DFT results

[PET-OMat-S (machine-learned potential)] ordered Ga1.5Al0.5PBi [R3m] (remark: without LO-TO splitting): top zone-centre optical mode = 403 1/cm
[DFT-PBEsol] ZnNa2SiTe4 [I-4] (remark: without LO-TO splitting): top zone-centre optical mode = 354 1/cm
[PET-MAD-S 1.6 (machine-learned potential)] Ti [P6/mmm] (remark: without LO-TO splitting): top zone-centre optical mode = 217 1/cm
[WC] AlCsSi [P-6m2] (remark: without LO-TO splitting): top zone-centre optical mode = 429 1/cm
[DFT-PBEsol] GaIn2Y2N5 [R-3m] (remark: without LO-TO splitting): top zone-centre optical mode = 577 1/cm
[DFT-PBEsol] PtNiCo4Fe6 [C2/m] (remark: without LO-TO splitting): top zone-centre optical mode = 310 1/cm
[DFT-PBEsol] Ni2SiO4 [Fd-3m], +3% biaxial strain in (111), no Poisson relaxation (remark: without LO-TO splitting): top zone-centre optical mode = 744 1/cm; vs lab value: unstrained Ni2SiO4 (spinel, Fd-3m): highest zone-centre phonon 849 cm⁻¹ (Raman)
[DFT-PBEsol] NaRb5O2Te [P4/mmm] (remark: without LO-TO splitting): top zone-centre optical mode = 412 1/cm
[DFT-PBEsol] In3GaTe4 [Cmcm] (remark: without LO-TO splitting): top zone-centre optical mode = 201 1/cm
[DFT-HSE06] hcp Ir [P63/mmc], +3.6% (11-20) biaxial strain (remark: without LO-TO splitting): top zone-centre optical mode = 139 1/cm
[DFT-PBEsol] Al4YZn [Immm] (remark: without LO-TO splitting): top zone-centre optical mode = 341 1/cm
[DFT-PBEsol] CaAg2SiSSe3 [Cm] (remark: without LO-TO splitting): top zone-centre optical mode = 484 1/cm
[HSE12s] ZnNiAgLa [R3m] (remark: without LO-TO splitting): top zone-centre optical mode = 174 1/cm
[DFT-PBEsol] Zn2CdHgS3Se [Amm2], +0.75% biaxial strain in the (100) plane (remark: without LO-TO splitting): top zone-centre optical mode = 296 1/cm
[PET-OMat-S (machine-learned potential)] AuLi2H5 [I4mm] (remark: without LO-TO splitting): top zone-centre optical mode = 2018 1/cm
[DFT-PBEsol] Sn2AuCo2 [P3m1], pressurized to 3 GPa (remark: without LO-TO splitting): top zone-centre optical mode = 266 1/cm
[PET-OMAD-S+D3(BJ) (machine-learned potential)] CdI2-type SiS2, +1.5% [11-20] uniaxial strain (remark: without LO-TO splitting): top zone-centre optical mode = 573 1/cm; vs lab value: unstrained SiS2 (bulk chain structure of edge-sharing tetrahedra, Ibam): highest zone-centre phonon 630 cm⁻¹ (Raman)
[DFT-PBEsol] InYS2 [P63/mmc] (remark: without LO-TO splitting): top zone-centre optical mode = 300 1/cm
[DFT-PBEsol] Ga2CaO4 [Fd-3m] (remark: without LO-TO splitting): top zone-centre optical mode = 686 1/cm
[DFT-PBEsol] Be2Cd3Se2Te3 [R3m] (remark: without LO-TO splitting): top zone-centre optical mode = 489 1/cm
[DFT-PBEsol] CaNi2B2 [C2/c] (remark: without LO-TO splitting): top zone-centre optical mode = 814 1/cm
[DFT-PBEsol] Ba2CuO2F [R-3m] (remark: without LO-TO splitting): top zone-centre optical mode = 645 1/cm
[DFT-r2SCAN] ScGaAlN3 [P3m1], -0.5% uniaxial strain along [1-100] (remark: without LO-TO splitting): top zone-centre optical mode = 728 1/cm
[DFT-r2SCAN] Ni3MnS4 [P-43m], -2.25% biaxial strain in (110), no Poisson relaxation (remark: without LO-TO splitting): top zone-centre optical mode = 446 1/cm
[DFT-r2SCAN] AlIn2P2As [I-4m2], pressurized to 1 GPa (remark: without LO-TO splitting): top zone-centre optical mode = 405 1/cm
[DFT-HSE06] AgPd2Lu [P4/mmm], in the ScPd2Ag lattice (remark: without LO-TO splitting): top zone-centre optical mode = 198 1/cm
[optB88-vdW] BiSnIn2Pd [P3m1] (remark: without LO-TO splitting): top zone-centre optical mode = 153 1/cm
[DFT-r2SCAN] Ca2VO4 [I4/mmm] (remark: without LO-TO splitting): top zone-centre optical mode = 662 1/cm
[r2SCAN+rVV10] TlWOBr4 [C2/m], +0.8% (100) biaxial strain (remark: without LO-TO splitting): top zone-centre optical mode = 397 1/cm
[GFN1-xTB (tight binding)] Ti3C [R-3c] (remark: without LO-TO splitting): top zone-centre optical mode = 466 1/cm
[HISS] ScRhFeCd [F-43m] (remark: doubtful: the run may have ended in a false, metastable or unconverged electronic or spin state; without LO-TO splitting): top zone-centre optical mode = 245 1/cm
[DFT-r2SCAN] NiNb2 [I4/mcm], +2.4% biaxial strain in (100), no Poisson relaxation (remark: without LO-TO splitting): top zone-centre optical mode = 282 1/cm